Computed values

DFT (PBE) run on Tl4SiS4 [I-4] finished: atomic volume = 29 A^3/atom
r2SCAN meta-GGA run on V-Ru-Rh-Zn compound VRuRhZn [F-43m] finished: atomic volume = 13 A^3/atom
DFT (PBE) run on CdFe2F6 (cadmium iron fluoride) [C2/m] finished: atomic volume = 13 A^3/atom
r2SCAN meta-GGA run on Dy-Ta-Rh compound DyTaRh6 [Fm-3m] finished: atomic volume = 15 A^3/atom
r2SCAN+rVV10 run on TlNiBr3 (thallium nickel bromide) [P6_3/mmc] finished: atomic volume = 26 A^3/atom
r2SCAN meta-GGA run on LaCuAs (lanthanum copper arsenide) [P6_3/mmc] finished: atomic volume = 21 A^3/atom
DFT (PBE) run on RbI (rubidium iodide) [Cmcm] finished: atomic volume = 49 A^3/atom [observed: RbI (Fm-3m): volume 49.47 Å³/atom (diffraction)]
r2SCAN meta-GGA run on CsCrO2 [I-42d] finished: atomic volume = 18 A^3/atom
r2SCAN meta-GGA run on K2P4O11 [P1] finished: atomic volume = 16 A^3/atom
r2SCAN+rVV10 run on M'-lutetium tantalate finished: atomic volume = 12 A^3/atom [observed: volume 11.92 Å³/atom (diffraction)]
r2SCAN meta-GGA run on LiPdS (lithium palladium sulfide) [P4/nmm] finished: atomic volume = 16 A^3/atom
r2SCAN meta-GGA run on KCaSb (potassium calcium antimonide) [P6_3/mmc] finished: atomic volume = 32 A^3/atom
r2SCAN+rVV10 run on WTeSe [P6_3mc] finished: atomic volume = 23 A^3/atom
r2SCAN meta-GGA run on HfTiO4 (hafnium titanate) [C2/m] finished: atomic volume = 13 A^3/atom
DFT (PBE) run on Ta2IrB2 (tantalum iridium boride) [P4/mbm] finished: atomic volume = 12 A^3/atom
r2SCAN meta-GGA run on Ac2Cu2O5 (actinium copper oxide) [Pbam] finished: atomic volume = 13 A^3/atom
r2SCANh run on Sr2HfTiO6 (strontium hafnium titanium oxide) [I4/m] finished: atomic volume = 13 A^3/atom
r2SCAN meta-GGA run on PbNb2O6 (lead metaniobate) [Amm2] finished: atomic volume = 14 A^3/atom [observed: PbNb2O6 (R3m): volume 13.62 Å³/atom (diffraction)]
r2SCAN meta-GGA run on Li2ZrCl6 (LZC) [C2/m], spin-restricted finished: atomic volume = 27 A^3/atom
r2SCAN meta-GGA run on W11Mo2C13 (tungsten molybdenum carbide) [P-6m2] finished: atomic volume = 10 A^3/atom
r2SCAN+rVV10 run on Gd-Pd-Zn-Ga compound GdPdZnGa3 [Cmcm] finished: atomic volume = 18 A^3/atom
r2SCAN meta-GGA run on perovskite PdLaO3 finished: atomic volume = 13 A^3/atom [observed: volume 12.86 Å³/atom (diffraction)]
r2SCAN meta-GGA run on BeCN2 [Fdd2] finished: atomic volume = 10 A^3/atom
r2SCAN+U run on K2CrTcO6 [Fm-3m] finished: atomic volume = 11 A^3/atom